Ta$_{2}$Nb$_{4}$AsP$_{5}$ (space group Cm, no. 8) by SevenNet-0 (machine-learned potential) => bulk modulus B$_{0}$ 184 GPa
V$_{5}$Al (space group Cmmm, no. 65), P = 15 GPa by r2SCAN => lowest zone-center optical phonon frequency (negative if imaginary) 162.5 1/cm
Cu$_{2}$HOCl (space group P4mm, no. 99) by r²SCAN+D3(BJ) => mean atomic volume 12.7 A^3/atom
ZrTi$_{3}$Te$_{8}$ (space group R$\bar{3}$m, no. 166), uniaxial strain ε = -1.5% along [1$\bar{1}$00] by r²SCAN+rVV10 => DOS within ~0.4 eV of E$_{F}$ 0.389 states/eV per atom
zincblende AlSb, biaxially strained by -1.2% in the (001) plane by PBEsol => mean atomic volume 29.0 A^3/atom; vs measured: unstrained AlSb (F-43m): volume 28.86 Å³/atom (diffraction)
double perovskite Ba$_{2}$ErBiO$_{6}$ by sX-LDA (remark: doubtful: the run may have ended in a false, metastable or unconverged electronic or spin state) => magnetic moment per atom 0.31 μB/atom
CaZnPH (space group R-3m) by LDA => reciprocal of the direction-averaged inverse hole effective mass 0.249 m_0
Cd$_{2}$SeTe (space group P3m1, no. 156) by HSE06 => computed energy gap 1.04 eV
YInI$_{4}$ (space group C2/m, no. 12) by rev-vdW-DF2 (remark: doubtful: it includes the strain energy of another functional's geometry) => formation energy from the elements -1.38 eV/atom
ZnInAlS$_{4}$ (space group I$\bar{4}$, no. 82), biaxially strained by +1.5% in the (100) plane by PBEsol (remark: without LO-TO splitting) => maximum zone-center phonon frequency (no LO-TO splitting) 435 1/cm
SrMg$_{6}$InGa (space group P4mm, no. 99) by SCAN => formation energy from the elements -0.22 eV/atom
Cd$_{2}$ZnO$_{3}$ (space group Cc, no. 9) by GW (G0W0 from HSE06) => computed lowest direct bandgap 1.324 eV
Sr$_{3}$Ca$_{3}$GeO$_{8}$ (space group C2/m, no. 12), biaxially strained by -3% in the (001) plane by PBEsol (remark: without LO-TO splitting) => maximum zone-center phonon frequency (no LO-TO splitting) 580 1/cm
Cd$_{2}$ZnS$_{2}$Te (space group P3m1, no. 156) by PBEsol => mean atomic volume 25.7 A^3/atom
AlCu (space group P6/mmm, no. 191) by LDA => DOS within ~0.2 eV of E$_{F}$ 0.296 states/eV per atom
MgHgSn$_{2}$As$_{3}$P (space group P1, no. 1), biaxially strained by +1.5% in the (001) plane by PBEsol => lowest zone-center optical phonon frequency (negative if imaginary) 37.60 1/cm
A15 Mo$_{3}$Al by PET-OMAD-S (machine-learned potential) => bulk modulus B$_{0}$ 227 GPa
MnCoNiZn (space group F$\bar{4}$3m, no. 216) by r2SCAN => DOS within ~0.2 eV of E$_{F}$ 0.649 states/eV per atom, average Fermi velocity 3.374 10⁵ m/s, near-E$_{F}$ spin polarization -23.12 %, highest spin moment of any atom 3.374 μB
HgMoO$_{4}$ (space group C2/c, no. 15) by MACE-MPA-0 (machine-learned potential) => mean atomic volume 15.0 A^3/atom; vs measured: volume 13.58 Å³/atom (diffraction)
GaAl$_{2}$P$_{3}$ (space group I$\bar{4}$m2, no. 119) by MS-B86bl => mean atomic volume 20.8 A^3/atom
Ga2AlN2As (space group P3m1) by PBEsol => computed energy gap 0.00 eV
Na$_{2}$SrCdCl$_{6}$ (space group Fm$\bar{3}$m, no. 225) by AK13 => reciprocal of the direction-averaged inverse hole effective mass 1.241 m_0
MgTe (space group R-3m), -3% uniaxial strain along [11-20] by HSE06+D3(BJ) => computed energy gap 2.77 eV; vs measured: unstrained MgTe (F-43m): band gap 3.5 eV (quoted in the Experimental column of Table 1)
LuHf3Pd4 (space group Cm) by PBEsol => formation energy from the elements -0.72 eV/atom
Cd$_{5}$ZnTe$_{3}$SSe$_{2}$ (space group Cm, no. 8) by PBEsol => Hill-averaged shear modulus G$_{H}$ 15.56 GPa, Hill-averaged Young's modulus 42.13 GPa, frequency of the highest optical mode at Γ in the computed cell 279.7 1/cm, mixing energy relative to Cd$_{5}$ZnS$_{4}$Se$_{2}$ and Cd$_{5}$ZnTe$_{4}$Se$_{2}$ in the Cm structure 9.270 meV atom⁻¹, Poisson's ratio from the Hill-averaged bulk and shear moduli 0.354, polycrystalline longitudinal sound velocity 3.488 km/s
V2ZrS5Te (space group P3m1) by HISS => computed energy gap 0.00 eV
CuAgCdSnSSe3 (space group P1) by PBEsol => bulk modulus B$_{0}$ 60 GPa
MgZn$_{5}$S$_{3}$Se$_{3}$ (space group P3m1, no. 156) by r2SCAN => CBM effective mass 0.17 m_0
Cs$_{2}$AgBr (space group R3m, no. 160) by B3PW91 => computed lowest direct bandgap 2.849 eV
SnSi2Ge2 (space group Cm) by r2SCAN => mean Si–neighbor distance (4 nearest neighbors) 2.462 Å, mean Ge–neighbor distance (4 nearest neighbors) 2.471 Å
Au$_{3}$AgBi$_{2}$ (space group I4/mmm, no. 139) by optB88-vdW => mean atomic volume 25.2 A^3/atom
TaAu (space group P4/nmm, no. 129) by EAM (force field) (remark: doubtful: it relaxed to a cell whose proportions differ from the given one's by over 8%) => mean atomic volume 18.3 A^3/atom